Computed values

Q: What does r2SCAN+rVV10 give for NaAlI4 (Pnma)?
A: The average volume per atom is 39.6 Å³/atom.
In the lab, it shows a volume of 41.29 Å³/atom (diffraction).

Q: What does GGA-PBE give for CsHgI (P6₃/mmc, No. 194)?
A: The average volume per atom is 50.7 Å³/atom.

Q: What does GGA-PBE give for CsCl-type ZrRh?
A: The average volume per atom is 17.9 Å³/atom.
As measured, it has a volume of 17.89 Å³/atom (diffraction).

Task: estimate the r2SCAN+rVV10 result for MgH₂SO₄F₂ (P2₁/c, No. 14).
Answer: average volume per atom 11.3 Å³/atom

Task: estimate the r2SCAN meta-GGA result for Nd₂PtIn (Fm-3m, No. 225).
Answer: average volume per atom 26.1 Å³/atom

Task: estimate the GGA-PBE result for La₄SbSe₃ (Pm-3m, No. 221).
Answer: average volume per atom 30.3 Å³/atom

Task: estimate the HSE06 hybrid DFT result for Lu₃O₄Cl (R-3m, No. 166).
Answer: average volume per atom 15.2 Å³/atom

Task: estimate the GGA-PBE result for Rb₃FeO₄ (I-42m, No. 121).
Answer: average volume per atom 22.0 Å³/atom

Q: What does r2SCAN meta-GGA give for NbReO6 (C2/m)?
A: The average volume per atom is 16.3 Å³/atom.

Q: What does r2SCAN+rVV10 give for CdMnSe2 (Pna21)?
A: The average volume per atom is 26.4 Å³/atom.

Task: estimate the GGA-PBE result for Ce3Si (Pm-3m).
Answer: average volume per atom 24.1 Å³/atom

Task: estimate the GGA-PBE result for Rb₂LuBr₄Cl (P4/mmm, No. 123).
Answer: average volume per atom 40.6 Å³/atom

Task: estimate the r2SCAN+rVV10 result for Li5GeN3 (C2221).
Answer: average volume per atom 9.0 Å³/atom

Q: What does r2SCAN meta-GGA give for Ti2Ni2InSb (R3m)?
A: The average volume per atom is 17.2 Å³/atom.

Task: estimate the r2SCANh result for dolomite-type BaSn(BO₃)₂.
Answer: average volume per atom 12.8 Å³/atom

Task: estimate the r2SCAN meta-GGA result for Sr₂ReTcO₆ (R-3, No. 148).
Answer: average volume per atom 12.4 Å³/atom

Q: What does r2SCAN meta-GGA give for V(OH)F (Cc, No. 9)?
A: The average volume per atom is 10.0 Å³/atom.

Q: What does GGA-PBE give for ScMn2P2 (I4/mmm)?
A: The average volume per atom is 13.4 Å³/atom.

Task: estimate the r2SCAN meta-GGA result for KMoF₃ (I4/mcm, No. 140).
Answer: average volume per atom 18.2 Å³/atom

Q: What does r2SCAN+rVV10 give for Pa₃VSb₅ (P6₃/mcm, No. 193)?
A: The average volume per atom is 24.9 Å³/atom.

Task: estimate the r2SCAN+rVV10 result for RbTaOF₄ (Immm, No. 71).
Answer: average volume per atom 20.1 Å³/atom

Task: estimate the GGA-PBE result for Sb₂O₃ (antimony trioxide) (C2/m, No. 12).
Answer: average volume per atom 21.0 Å³/atom
Experimentally, Sb2O3 (Fd-3m) has a volume of 17.34 Å³/atom (diffraction).

Task: estimate the GGA-PBE result for MnAlSi (P3112) (no spin).
Answer: average volume per atom 12.2 Å³/atom

Q: What does GGA-PBE give for FeAu₂Be (P4mm, No. 99)?
A: The average volume per atom is 13.8 Å³/atom.